First-principles data

At the DFT-PBEsol level, TiSi₅C₆ (P3m1, #156) shows a stiffness matrix element C13 of 76.01 GPa, a stiffness matrix element C33 of 481.9 GPa, a stiffness matrix element C44 of 26.69 GPa and a Poisson's ratio (Voigt–Reuss–Hill average) of 0.321.
According to DFT-PBEsol, AgNiTi₄ (P4/mmm, #123) (same cell size and shape as Ti₄NiCu) (remark: without LO-TO splitting) has a highest phonon wavenumber at q = 0 (without LO–TO splitting) of 347 cm^-1.
According to vdW-DF3-opt2, In3As2 (R-3m) has a V/N of 24.6 Å³ per atom.
At the DFT-r2SCAN level, MoCrSi₄C₆ (P3m1, #156) shows a N(E) within ~0.4 eV of EF of 0.199 states/eV per atom, a spin polarization near the Fermi level of 13.88 % and a highest spin magnetic moment among all atomic sites of 1.954 Bohr magnetons.
According to vdW-DF2, SnSc4Te7 (P-3m1) has a V/N of 34.1 Å³ per atom.
According to DFT-PBEsol, Sc₆Mg₂C (Fm3̄m, #225) (remark: doubtful: the average over energy may be far from the value at the Fermi level itself, and can even change the other way) has a N(E) within ~0.2 eV of EF of 1.324 states/eV per atom.
According to DFT-r2SCAN, ordered CsK₀.₂₅Rb₀.₇₅Te (P4̄3m, #215) has a volumetric mass density of 3.325 g/cc, a mean distance to the closest neighbouring atom of 3.773 Å, a length of lattice vector a of 8.742 Å, an average nearest-neighbor distance around Rb (CN = 4) of 3.797 Å and an average nearest-neighbor distance around K (CN = 4) of 3.749 Å.
According to DFT (LDA), InCuTi (P6₃/mmc, #194) has an E_form of -0.17 eV atom⁻¹.
At the DFT-HSE06 level, In₂La₃Si (P3̄m1, #164) shows a computed VBM–CBM gap of 0.00 eV.
At the DFT (LDA) level, antiperovskite InTi₃N (uniaxial [001] strain of +4.5%) shows a lowest Γ-point phonon frequency excluding acoustic modes (imaginary reported as negative) of 164.9 cm^-1.
According to DFT-HSE06, ordered YIn₁.₅Al₁.₅ (Pmmm, #47) has an E_form of -0.45 eV atom⁻¹.
According to PET-OMat-S (machine-learned potential), PtMnTiHf (P4mm, #99) has a lowest Γ-point phonon frequency excluding acoustic modes (imaginary reported as negative) of 103.2 cm^-1.
At the DFT-r2SCAN level, ordered AgAlS₀.₅Te₀.₅Se (C2, #5) ((001) in-plane biaxial strain of +1%) shows a distance from silver to the furthest atom in its first coordination sphere of 2.789 Å and a (001) out-of-plane strain of -1.228 %.
At the BEEF-vdW level, W₅Nb₃ (I4̄m2, #119) shows a N(E) within ~0.2 eV of EF of 0.465 states/eV per atom.
At the PET-OMat-S (machine-learned potential) level, MgPd2Zn3 (P6/mmm) shows a stiffness matrix element C44 of 34.22 GPa, a Poisson's ratio (Voigt–Reuss–Hill average) of 0.359, a polycrystalline P-wave velocity of 4.275 km/s, a polycrystalline transverse sound velocity of 2.006 km/s and a Debye temperature derived from elastic moduli of 263.6 K.
According to DFT-r2SCAN, magnesium germanium nitride (R3m, #160) (+1% uniaxial deformation along [0001], cell otherwise fixed) has a lowest Γ-point phonon frequency excluding acoustic modes (imaginary reported as negative) of 163.0 cm^-1.
At the DFT (LDA) level, TiWTa₄ (P4/mmm, #123) shows a N(E) within ~0.2 eV of EF of 1.467 states/eV per atom.
At the LDA (VWN) level, anatase-type TaNO shows a computed smallest valence-to-conduction band gap at the same k-point of 1.843 eV. Measurements on TaNO (C2/m) find a smallest direct gap of 2.59 eV (powder, optical).
According to PET-OMat-S (machine-learned potential), IrZrLiSi (F4̄3m, #216) has a polycrystalline P-wave velocity of 5.404 km/s, a polycrystalline transverse sound velocity of 2.904 km/s and a Debye temperature derived from elastic moduli of 392.0 K.
According to HISS, ScNaO₂ (I4̄2d, #122) has a lowest Γ-point phonon frequency excluding acoustic modes (imaginary reported as negative) of 179.1 cm^-1.
According to DFT-r2SCAN, MgCN2 (R-3m) has a computed smallest valence-to-conduction band gap at the same k-point of 5.228 eV.
At the DFT-PBEsol level, Cu₃Ag₂Ta (P4mm, #99) shows a stiffness matrix element C33 of 179.2 GPa, a stiffness matrix element C44 of 86.33 GPa, a Poisson's ratio (Voigt–Reuss–Hill average) of 0.361, a polycrystalline P-wave velocity of 4.375 km/s, a polycrystalline transverse sound velocity of 2.040 km/s and a Debye temperature derived from elastic moduli of 282.6 K.
According to PET-MAD-S 1.6 (machine-learned potential), SrMgC4 (Cmmm) has a lowest Γ-point phonon frequency excluding acoustic modes (imaginary reported as negative) of -153.9 cm^-1.
At the BLYP level, Ti₄BC₃ (Cm, #8) shows a N(E) within ~0.4 eV of EF of 0.368 states/eV per atom.